Q: What does r2SCAN give for CsGa$_7$ [#166] (+1% axial strain in the [0001] direction)?
A: The density of states within about 0.4 eV of the Fermi level is 0.186 states/eV per atom, the energy relative to the unstrained cell is 0.482 meV/atom and the uniaxial stress, positive in tension is 0.832 GPa.

Task: estimate the LDA result for FeNi [#166].
Answer: net moment 1.4 μB/atom
In experiments on Fe0.5Ni0.5 (alloy, Fm-3m), the saturation moment per atom is 1.69 μB (experimental value quoted from Swartzendruber et al.).

Q: What does PBE give for InNaO [#123]?
A: The volume is 17 Å³/atom.

Q: What does PBEsol give for GeO$_6$Si$_2$ [#21] (remark: doubtful)?
A: The hole mass (harmonic mean over directions) is 3.105 m_e.

Q: What does PET-OMAD-S (machine-learned potential) give for CdHgSTe [#160] (biaxially strained by +3% in the (0001) plane, cell otherwise fixed)?
A: The lowest optical phonon at the zone centre (negative if imaginary) is 22.80 cm⁻¹.

Q: What does PBEsol give for B$_4$FeMnMo$_4$ [#83]?
A: The density of states within about 0.2 eV of the Fermi level is 0.474 states/eV per atom, the spin polarisation near the Fermi level is -15.79 % and the largest spin moment on one atom is 1.812 μB.

Q: What does LDA (VWN) give for Si3H [P-3m1] (-2% biaxial strain in the (0001) plane)?
A: The calculated band gap is 0.7 eV.

Q: What does PBEsol give for Cu$_2$FeSe$_4$Sn [#121] ((001) in-plane biaxial strain of +1%)?
A: The volume is 22 Å³/atom.

Q: What does PBE give for Ba$_2$CaO$_9$Ti$_3$ [#38] ((001) in-plane biaxial strain of +1.5%)?
A: The mean electron mass is 0.88 m_e.

Q: What does PBEsol give for ordered Cd0.5Zn0.5Se0.25S0.25Te0.5 [No. 156]?
A: The density is 5.508 g/cm³, the mean distance to the nearest neighbour is 2.495 Å, the lattice constant a is 4.252 Å, the lattice constant c is 13.90 Å and the mean distance from the Cd site to its 4 nearest neighbours is 2.651 Å.

Q: What does r2SCAN give for ordered PbSe$_{0.4}$Te$_{0.6}$ [#12] (remark: doubtful)?
A: The mean electron mass is 0.16 m_e.

Q: What does PBE give for AlCuRu [#216] (biaxially strained by +3% in the (111) plane, cell otherwise fixed) (remark: without LO-TO splitting)?
A: The top optical phonon is 248 cm-1.